Calculated properties

Calculations on rhombohedral GaN (R-3m) with MACE-MPA-0 (machine-learned potential) (remark: without LO-TO splitting) yield a highest Γ-point phonon frequency of 474 1/cm. As measured, GaN (F-43m) has a highest zone-centre phonon of 552 cm⁻¹.
Calculations on MgZnSc4O8 (F-43m) with SevenNet-l3i5 (machine-learned potential) yield a K0 of 141 GPa.